Calculated properties

We ran MACE-MPA-0 (machine-learned potential) on KCuBi2O2Se2 (P-4m2) and found that its average volume per atom is 20.6 Å³/atom. When Ca₄Sn₂S₃O₅ (Pm) is calculated with DFT-PBEsol, the average volume per atom is 17.2 Å³/atom. We ran DFT-PBEsol on In₄Al₃NAs₆ (R3m) (ε_biax = +1.5% in the (0001) plane) and found that its average volume per atom is 24.5 Å³/atom. We ran r2SCAN+D3(BJ) on Bi8Te3 (R-3m) (-3% uniaxial strain along [0001]) and found that its average volume per atom is 34.6 Å³/atom. We ran Stillinger-Weber (force field) on Cd₂ZnSSe₂ (Cmc2₁) (ε_[100] = +1.2%, uniaxial) and found that its average volume per atom is 25.1 Å³/atom. When Sc₂RhCu (Fm-3m) is calculated with PET-OMAD-S (machine-learned potential), the average volume per atom is 16.3 Å³/atom. When ZrTaFe2Ir2Ga2 (P-4m2) is calculated with rMS-RPBEl, the average volume per atom is 14.5 Å³/atom. We ran DFT-r2SCAN on MnNi₇ (Fm-3m) (at 8 GPa) and found that its average volume per atom is 10.4 Å³/atom. When ZrPt₆Cu (P4/mmm) is calculated with DFT-r2SCAN, the average volume per atom is 15.4 Å³/atom. When SnGe3 (P3m1) is calculated with DFT-r2SCAN, the average volume per atom is 25.8 Å³/atom. When Sn₂ZrS₃Te₃ (P3m1) is calculated with rev-vdW-DF2, the average volume per atom is 27.1 Å³/atom. We ran DFT-PBEsol on CaCdCu4O6 (Pmm2) (+0.5% biaxial strain in the (001) plane) and found that its average volume per atom is 12.0 Å³/atom. We ran DFT-r2SCAN on CuMnZrS₄ (Imma) and found that its average volume per atom is 19.2 Å³/atom. Measurements on VRh3 (Pm-3m) find a volume of 13.55 Å³/atom (diffraction). We ran vdW-DF-C09 on L12 VRh₃ and found that its average volume per atom is 13.3 Å³/atom. When MoCr4Al (F-43m) (+0.75% uniaxial strain along [110]) is calculated with DFT-HSE06, the average volume per atom is 12.5 Å³/atom. We ran rev-vdW-DF2 on HfTiVSe6 (Cm) (-3% uniaxial strain along [010]) and found that its average volume per atom is 21.7 Å³/atom. We ran DFT-PBEsol on MnPd₃Ni₁₂ (P4/mmm) and found that its average volume per atom is 11.4 Å³/atom. We ran DFT-r2SCAN on RhPtAl₂ (Fm-3m) and found that its average volume per atom is 13.8 Å³/atom. We ran DFT (LDA) on Rb2TeO2F4 (I4/m) (-2.25% uniaxial strain along [100]) and found that its average volume per atom is 16.4 Å³/atom. We ran DFT (LDA) on α-KrF2 (I4/mmm) (at 4 GPa) and found that its average volume per atom is 14.2 Å³/atom. Measurements on unstrained Ca2In (Pnma) find a volume of 32.53 Å³/atom (diffraction). We ran DFT-r2SCAN on Ca2In (Pnma) (+2% biaxial strain in the (001) plane) and found that its average volume per atom is 33.2 Å³/atom. When CoV (Pm-3m) (ε_[110] = -0.5%, uniaxial) is calculated with CHGNet 0.3.0 (machine-learned potential), the average volume per atom is 12.2 Å³/atom. When YSc₂Al₂N₅ (C2/m) (ε_biax = -0.5% in the (001) plane) is calculated with DFT-r2SCAN, the average volume per atom is 10.8 Å³/atom. When Pd3InSn2 (P-6m2) is calculated with PET-OMAD-S (machine-learned potential), the average volume per atom is 19.9 Å³/atom. When Mo₂Co₂Al (Immm) is calculated with DFT-PBEsol, the average volume per atom is 13.1 Å³/atom. We ran PET-OMat-S (machine-learned potential) on Fe₃CoPt₄Ni₄ (Pmm2) and found that its average volume per atom is 12.8 Å³/atom. We ran PET-OMat-S (machine-learned potential) on FeNiLi2 (P4mm) and found that its average volume per atom is 13.3 Å³/atom. We ran CHGNet 0.3.0+D3(BJ) (machine-learned potential) on Zn₄AlGaO₇ (P6₃/mmc) (ε_biax = -1.5% in the (0001) plane) and found that its average volume per atom is 11.0 Å³/atom. When Cu₃Ni₃C₂ (R32) is calculated with DFT-PBEsol, the average volume per atom is 10.1 Å³/atom. We ran DFT-PBEsol on Tl₂TiFCl₄ (P4/mmm) and found that its average volume per atom is 26.1 Å³/atom. When Ti7Cr (I4/mmm) is calculated with HSE12s, the average volume per atom is 16.4 Å³/atom. When SrRuO3 (Pnma) is measured, the volume is 12.08 Å³/atom (diffraction). When SrRuO₃ (P2₁/m) is calculated with SCAN+rVV10, the average volume per atom is 12.5 Å³/atom.